DFT results

[HSEsol+SOC] RbMgSb(1 0 0) slab in #129, thickness t = 17.0 Å: calculated band gap = 1.31 eV
[HSE12s] BaCu2Se2(0 0 1) slab in #62, thickness t = 21.3 Å: ionization energy = 3.57 eV
[r²SCAN] Zr8Fe3Pt in #21: density of states within about 0.4 eV of the Fermi level = 1.009 states/eV per atom
[r2SCAN+SOC] PdAg3 in #194, Pt at the Ag position, substituted fraction x = 1/18: density of states within about 0.4 eV of the Fermi level = 0.310 states/eV per atom
[r2SCAN+D3(BJ)-ATM] Hf2Zr2N3(1 1 0) slab in #12, thickness t = 9.2 Å: surface energy = 2.66 J/m²
[r²SCAN] In2Ga2S3Se3 in #5, neutral In antisite on the Ga site, pure-element reservoirs, 30-atom supercell: formation energy = -0.28 eV
[BLYP] LaPd2Al3 in #191, In at the Al position, dopant: In, 5.56%: density of states within about 0.4 eV of the Fermi level = 0.475 states/eV per atom
[LDA] 4H hexagonal metallic silver(11-20) slab, thickness t = 4.3 Å: calculated band gap = 0.00 eV; vs measured: bulk Ag (Fm-3m): band gap 0 eV (a metal, no gap)
[HSE06] TiRh, (001)-oriented film, ca. 8 Å thick, outermost rhodium exchanged for nickel: work function = 4.16 eV
[r²SCAN] Au4Ag4Sn(1 1 0) slab in #139, thickness t = 18.9 Å: mean distance to the nearest neighbour = 2.872 Å, distance between the film's outermost nuclei = 16.99 Å, shortest distance between two atoms = 2.830 Å
[GGA-PBEsol] CdIn4P4Se(11-20) slab in #160, thickness t = 8.4 Å: surface energy = 0.60 J/m²
[r²SCAN] CuAuSn in F-43m: lattice constant a = 6.103 Å
[WC] Mn2Pd3Ag4Au2 in #12: magnetic moment = 0.78 μB per atom
[LDA] V2Sn2S5Se3 in #6, As at the Se position (site 2 of 3), substituted fraction x = 1/6 (remark: doubtful: the cells may differ in a second way, such as a distortion that only some of them made, so their differences needn't come from the stated change): density of states within about 0.4 eV of the Fermi level = 0.490 states/eV per atom, spin polarisation near the Fermi level = 48.00 %
[GGA-PBEsol] Ba2MgH6 in #225, Sb at the Mg position, substituted fraction x = 1/8: substitution energy = 4.51 eV
[r²SCAN] zinc-blende beryllium telluride, Ge at the Te position, substituted fraction x = 1/27: net spin moment of the cell = 2 μB, largest spin moment on one atom = 0.403 μB